Computed values

r2SCAN+rVV10 predicts that MgIn₂Po₄ [I4̄] has a volume per atom of 38 Å³/atom.
r2SCAN+rVV10 predicts that CsTl₃Te₄ [I422] has a volume per atom of 36 Å³/atom.
r2SCAN+U gives Fe₃Ti₃O₁₀ [Cm] a volume per atom of 12 Å³/atom.
r2SCAN+rVV10 predicts that PbBiU₄N₄ [P4/mmm] has a volume per atom of 19 Å³/atom.
r²SCAN gives LaPdGe [I4₁md] a volume per atom of 23 Å³/atom.
r²SCAN predicts that CoTiVS₄ [Cm] has a volume per atom of 16 Å³/atom.
In experiments on Ni2P2O7 (P21/c), the volume is 10.42 Å³/atom (diffraction). r2SCAN+rVV10 gives nickel(II) pyrophosphate [P3̄1m] a volume per atom of 12 Å³/atom.
r²SCAN predicts that CaAg₃Si₂ [P6/mmm] has a volume per atom of 19 Å³/atom.
optB86b-vdW predicts that RbSnAs [P6₃mc] has a volume per atom of 34 Å³/atom.
r²SCAN predicts that CaMnO₂ [Fd3̄m] has a volume per atom of 12 Å³/atom.
r2SCAN+rVV10 gives CrTiNb₂O₈ [Imm2] a volume per atom of 11 Å³/atom.
r²SCAN predicts that Cr₃VS₄ [P1̄] has a volume per atom of 16 Å³/atom.
r²SCAN predicts that Sr₂Mn₄GeP₃ [P4/mmm] has a volume per atom of 20 Å³/atom.
r²SCAN gives CuReO4 [I-4] a volume per atom of 23 Å³/atom.
r²SCAN gives K₃CuO₂ [I4/mmm] a volume per atom of 21 Å³/atom.
r2SCAN+rVV10 gives CsAgCd3Te4 [Cm] (no spin) a volume per atom of 35 Å³/atom.
PBE gives Sc₂NiB₆ [P2/m] a volume per atom of 9 Å³/atom.
r²SCAN predicts that AcCdInO₄ [Pnma] has a volume per atom of 14 Å³/atom.
r2SCAN+rVV10 gives Se₃I₂Br₂ [C2/m] a volume per atom of 35 Å³/atom.
r2SCAN+rVV10 gives Au₂AsS₂ [P1̄] a volume per atom of 24 Å³/atom.
r²SCAN gives ZnPdTeO₆ [P312] a volume per atom of 11 Å³/atom.
r²SCAN predicts that LaCuPb [P63/mmc] has a volume per atom of 26 Å³/atom.
Experimentally, IrSn (P63/mmc) has a volume of 19.05 Å³/atom (diffraction). PBE gives IrSn [P213] a volume per atom of 18 Å³/atom.
In the lab, CuBr (F-43m) shows a volume of 23.09 Å³/atom (diffraction). r2SCAN+rVV10 gives cuprous bromide [P6₃/mmc] a volume per atom of 21 Å³/atom.
r2SCAN+rVV10 gives Pm3Ac2As2S2 [P-3m1] a volume per atom of 29 Å³/atom.
r²SCAN gives CaRe₂O₆ [P2₁/c] a volume per atom of 12 Å³/atom.
rev-vdW-DF2 gives ZrS₂I₂ [C2/m] a volume per atom of 31 Å³/atom.
r²SCAN predicts that Cs₅Cu₄O₉ [Imm2] has a volume per atom of 24 Å³/atom.
r2SCAN+D4 gives SiH3F3·H2O [P21] a volume per atom of 10 Å³/atom.
r²SCAN gives YCu4O8Cl [I4/mmm] a volume per atom of 13 Å³/atom.
As measured, NaF (Fm-3m) has a volume of 12.49 Å³/atom (341 K, diffraction). r²SCAN predicts that sodium fluoride [P6₃/mmc] has a volume per atom of 12 Å³/atom.
r²SCAN predicts that Li₃Ti₃O₇ [R3] has a volume per atom of 9 Å³/atom.